Calculated properties

## zinc-blende CdTe (110) surface, 11.7 Å thick film
DFT-LDA results
ionization energy: 5.35 eV
lab value: ionisation energy 5.78 eV ((110) face)

## InGaAlAs3 (010) surface [Cm, no. 8], 8.2 Å thick film
revPBE results
ionization energy: 4.93 eV

## Sc2AlN3 (10-10) surface [P-3m1, no. 164], 5.4 Å thick film
DFT (PBE) results
surface energy: 2.41 J/m²

## NiSi (010) surface [Pmmn, no. 59], 6.5 Å thick film
DFT (PBEsol) results
surface energy: 1.92 J/m²

## ordered In0.4Al0.6As [R3m, no. 160]
PET-MAD-S 1.6+D3(BJ) (machine-learned potential) results
bulk modulus: 65 GPa

## MgO, (001)-oriented film, approximately 8 Å thick, with Te on the outermost O sites
hybrid DFT (HSE06) results
calculated band gap: 0.00 eV

## Ba3ZrSnO7 [I4mm, no. 107], neutral missing O atom (VO) (next to 1 Sn and 1 Zr), relative to the pure elements, supercell of 24 atoms
DFT (PBE) results
formation energy: 4.35 eV

## HfZrN2O [Cm, no. 8]
DFT (PBEsol) results
mean distance from Hf to its 4 nearest neighbours: 2.122 Å
mean distance from Zr to its 4 nearest neighbours: 2.138 Å

## NaLi2Sc3N3Cl3 (010) surface [Cm, no. 8], 10.0 Å thick film
HSEsol results
calculated smallest direct gap: 3.470 eV

## ZrVC2 [P4/mmm, no. 123], substitutional N impurity at the C site (N_C) (next to 4 V and 2 Zr), sublattice concentration 1/16
DFT (PBE) results
density of states within about 0.4 eV of the Fermi level: 0.399 states/eV per atom

## TaMoN2 [P3m1, no. 156], neutral missing Mo atom (VMo) (site 2 of 2), supercell of 32 atoms
DFT (PBEsol) results
density of states within about 0.4 eV of the Fermi level: 0.344 states/eV per atom

## PbGeSi14 [P-42m, no. 111]
DFT (PBEsol) results
lattice constant a: 5.533 Å
lattice constant c: 11.07 Å